r2SCAN+rVV10 predicts that A15 Nb3Al has a net magnetic moment μ of 0.00 Bohr magnetons per atom.
DFT (PBEsol) gives ZnTe [F-43m] a G_iso of 24.1 GPa, a polycrystalline elastic modulus E of 62.3 GPa, an orientation-averaged Poisson's ratio of 0.293, a C11 of 71.2 GPa, a C12 of 39.7 GPa and a C13 of 39.7 GPa. When it is measured, the shear modulus is 23.4 GPa, the Young's modulus is 61.1 GPa, the Poisson's ratio is 0.3 (isotropic average of measured elastic constants), the C11 is 71.3 GPa (cubic) and the C12 is 40.7 GPa (300 K).
revPBE+D3 gives Al2SiO4(OH)2 [Pnma] a unit cell dimension a of 9.000 Å, a length of lattice vector b of 8.547 Å and a lattice parameter c of 4.672 Å.
DFT (PBE) predicts that C15b ZrNi5 has a formation enthalpy of -0.33 eV atom⁻¹. Experiment gives it a formation enthalpy of -209.9 kJ/mol (powder, calorimetry).
BLYP predicts that Ti3GeC2 [P63/mmc] has a formation enthalpy of -0.79 eV atom⁻¹.
rev-vdW-DF2 predicts that CdI2-type TiTe2 has a mean atomic volume of 26.5 A^3/atom. When it is measured, the volume is 26.76 Å³/atom (diffraction).
vdW-DF-cx gives Zr2Ga [I4/mcm] a net magnetic moment μ of 0.00 Bohr magnetons per atom.
optB88-vdW predicts that bütschliite K2Ca(CO3)2 has a G_iso of 23.2 GPa, a polycrystalline elastic modulus E of 61.0 GPa, an orientation-averaged Poisson's ratio of 0.313, a C11 of 130 GPa, a C12 of 43.7 GPa and a C13 of 33.6 GPa.
BEEF-vdW gives Mg3Cd [P63/mmc] a v_L of 4.37 km s⁻¹, a transverse speed of sound of 2.36 km s⁻¹ and a T_Debye of 278 K. As measured, it has a Debye temperature of 290 K (measured at about half the Debye temperature).
r2SCANh predicts that Rb2CuVS4 [Fddd] has a mean atomic volume of 26.9 A^3/atom. Experiment gives Rb2CuVS4 (Fddd) a volume of 26.55 Å³/atom (293 K, diffraction).
DFT-LDA predicts that TlSe-type TlInTe2 has a mean atomic volume of 30.2 A^3/atom. Measurements on TlInTe2 (I4/mcm) find a volume of 32.38 Å³/atom (diffraction).
AM05 gives bcc W a v_L of 5.28 km s⁻¹, a transverse speed of sound of 2.87 km s⁻¹ and a T_Debye of 382 K. Experiment gives it a longitudinal speed of sound of 5320 m/s (293 K), a transverse speed of sound of 2840 m/s (bcc) and a Debye temperature of 384 K (bcc, 0 K, from elastic constants).
r2SCAN with spin-orbit coupling predicts that LiCu3TiS4 [P-43m] (based on the r2SCAN crystal structure) has a calculated VBM–CBM gap of 1.68 eV. In the lab, LiCu3TiS4 (P-43m) shows a band gap of 2.23 eV (powder, diffuse reflectance).
r2SCAN+rVV10 predicts that Cs2CdSn3Se8 [P2_12_12_1] has a unit cell dimension a of 7.962 Å, a length of lattice vector b of 12.670 Å and a lattice parameter c of 18.559 Å. Experiment gives Cs2CdSn3Se8 (P212121) a = 7.934, b = 12.734, c = 18.539 Å (293 K, diffraction, on the paper's own axes).
HSEsol gives kieserite-type FeSO4·H2O a calculated minimum vertical gap between the valence and conduction bands of 4.12 eV.
r2SCAN0 predicts that Rb4Ge(P2Se6)2 [Pca2_1] has a unit cell dimension a of 14.487 Å, a length of lattice vector b of 7.511 Å and a lattice parameter c of 24.529 Å. Measurements on Rb4Ge(P2Se6)2 (Pca21) find a = 14.188, b = 7.357, c = 24.291 Å (293 K, diffraction, on the paper's own axes).
r2SCANh gives M'-YTaO4 [P2/c] a formation enthalpy of -3.58 eV atom⁻¹. Measurements on it find a formation enthalpy of -2067 kJ/mol (M' monoclinic, powder, 298 K, oxide melt solution calorimetry with literature oxide enthalpies).
HSE06 hybrid DFT predicts that B1 LiCl (based on the r2SCAN crystal structure) (remark: on the structure from r²SCAN) has a high-frequency relative permittivity of 2.83. Experiment gives it an electronic permittivity of 2.79 (square of refractive index).
BLYP gives zircon-type YbPO4 an Yb spin moment of 0.79 μ_B.
LAK gives rock-salt CaO [Fm-3m] a K_0 of 116 GPa. Experimentally, CaO (Fm-3m) has a bulk modulus of 113 GPa.
HSE06 hybrid DFT gives Be3Al2Si6O18 [P6/mcc] (on the r2SCAN structure) (remark: on the structure from r²SCAN) a high-frequency relative permittivity of 2.39.
B3LYP gives calcite CaCO3 [R-3c] a static dielectric constant κ of 7.5. Measurements on it find a static permittivity of 8 (calcite).
MS2 predicts that A15 V3Ge has a K_0 of 198 GPa. In experiments on it, the bulk modulus is 169.2 GPa (298 K, adiabatic).
vdW-DF3-opt2 gives antifluorite Be2C a unit cell dimension a of 4.315 Å. Measurements on it find a = 4.34 Å (CaF2 type).